Rb2SeBr4 (I4/mmm) (+2% biaxial strain in the (110) plane) was studied in GW (G0W0@PBE), where its calculated VBM–CBM gap equals 3.84 eV.
Within DFT-HSE06, Ga4AsP2Sb (I-4) is found to have a me* of 0.11 m_0.
Within MACE-MPA-0+D3(BJ) (machine-learned potential), Hg2GeTe4 (I-4) (+3.38% shear strain between [001] and [100]) is found to have a strain-induced change in total energy of 2.094 meV per atom and a shear stress of 0.614 GPa.
Mg3PdZn2 (P4/mmm) was studied in DFT-PBEsol, where its compression modulus equals 68 GPa.
MgCd2BiClI2 (Pm) was studied in DFT-PBEsol, where its compression modulus equals 15 GPa.
AlBiS2 (P2/c) was studied in DFT-r2SCAN (remark: doubtful: it includes the strain energy of another functional's geometry), where its formation energy equals -0.89 eV/atom.
SrCu (R-3m) (-3% uniaxial strain along [0001]) was studied in DFT-PBEsol, where its volume equals 29.2 Å³ per atom.
Be2Zn3S3Se2 (R3m) was studied in DFT-PBEsol, where its volume equals 18.3 Å³ per atom.
Within rMS-RPBEl, orthorhombic nickel germanide (-3% biaxial strain in the (001) plane) is found to have a N(E) within ~0.2 eV of EF of 0.360 states/eV per atom.
Within SCAN+rVV10, Mg3ZnO4 (Cmmm) (+1% biaxial strain in the (001) plane) is found to have a volume of 9.4 Å³ per atom.
W3MoS4O4 (Pm) was studied in HSE06+D3(BJ), where its calculated direct gap Eg,dir equals 1.642 eV.
Within DFT-PBEsol, MgNa2SnTe4 (I-4) (on the lattice of MgAg2SnTe4) is found to have a calculated direct gap Eg,dir of 1.650 eV.
Within DFT-PBEsol, Ba2RuZnO6 (Fm-3m) (remark: not the ground state) is found to have a volume of 12.9 Å³ per atom.
Within DFT-PBEsol, Ba2Hf3S8 (C2/m) is found to have an average electronic part of the relative permittivity of 6.540 and a mean long-wavelength refractive index of 2.557.
When unstrained TaS2 (2H, P63/mmc) is measured, the highest zone-centre phonon is 404 cm⁻¹ (single crystal, 300 K, Raman spectroscopy). tantalum disulfide (R-3m) (-0.8% biaxial strain in the (0001) plane) was studied in r²SCAN+D3(BJ) (remark: without LO-TO splitting), where its highest optical phonon frequency at Γ equals 387 cm-1.
Measurements on AlSbO4 (P42/mnm) find a static permittivity of 6.3 (ceramic, at 4 GHz). aluminum antimonate (P3121) was studied in DFT-PBEsol, where its static dielectric constant equals 6.0.